Calculated properties

## C3H6N8 in P-1, +1% biaxial strain parallel to (001)
rVV10 results
V/N: 9 Å^3/atom
measured: unstrained C3H6N8 (P-1): volume = 8.57 Å³/atom (150 K, diffraction)

## sodium scandium silver chloride (NaScAg2Cl6) in R3
DFT (PBEsol) results
V/N: 23 Å^3/atom

## MgZn5S4Se2 in P3m1, at 2 GPa
DFT (PBEsol) results
V/N: 20 Å^3/atom

## Ti4NiRh intermetallic in P4/mmm
DFT (PBEsol) results
V/N: 14 Å^3/atom

## Cu4In4Se7S in Imm2, -3.6% strain applied along the [010] axis
PET-OMAD-S (machine-learned potential) results
V/N: 23 Å^3/atom

## barium vanadium manganese phosphide (BaVMnP2) in I-4m2, -0.75% biaxial strain parallel to (001)
DFT (PBEsol) results
remark: doubtful
V/N: 18 Å^3/atom

## Y2Co4In3 in P-3m1
DFT (PBEsol) results
V/N: 17 Å^3/atom

## Mn6NiBi2 in P-62m
HSE06 hybrid DFT results
V/N: 20 Å^3/atom

## Ca4CdSn2 intermetallic in R-3m
PET-OMat-S (machine-learned potential) results
V/N: 32 Å^3/atom

## titanium tin antimonide (Ti4SnSb) in P-6m2
mBEEF results
V/N: 18 Å^3/atom

## C8H6Te2 in P2_1/c
rVV10 results
V/N: 13 Å^3/atom

## cadmium aluminum oxide (CdAl2O4) in P2_1/m
SevenNet-l3i5+D3(BJ) (machine-learned potential) results
V/N: 10 Å^3/atom

## Au7Al in P-1
r2SCAN meta-GGA results
V/N: 17 Å^3/atom

## Li14MnCuO9 in P3
r2SCAN meta-GGA results
V/N: 9 Å^3/atom

## tantalum chromium aluminum carbide (Ta3CrAl2C2) in P3m1
HSE06 hybrid DFT results
V/N: 13 Å^3/atom

## TiZnGa intermetallic in P6_3/mmc
HSE12s results
V/N: 15 Å^3/atom

## C12H16CdN2S8 in C2/m
rVV10 results
V/N: 14 Å^3/atom

## titanium selenide (TiSe2) in R-3m, at 2 GPa
r2SCAN+D3(BJ) results
V/N: 23 Å^3/atom
measured: TiSe2 (P-3m1) at ambient pressure: volume = 21.80 Å³/atom (diffraction)

## lithium silver silicide (LiAgSi2) in P-6m2
r2SCAN meta-GGA results
V/N: 32 Å^3/atom

## magnesium cadmium zinc selenide (Mg2Cd3ZnSe6) in P2/m
DFT (PBEsol) results
V/N: 21 Å^3/atom

## Co3Al2B2 in Cmmm
DFT (PBEsol) results
V/N: 10 Å^3/atom

## AgCuIn2 intermetallic in P-6m2
PET-OMat-S (machine-learned potential) results
V/N: 20 Å^3/atom

## CoAu4Cu3 intermetallic in Pmmm
PET-OMat-S (machine-learned potential) results
V/N: 15 Å^3/atom

## MnIr2 intermetallic in C2/m
MACE-MPA-0 (machine-learned potential) results
remark: not the ground state
V/N: 14 Å^3/atom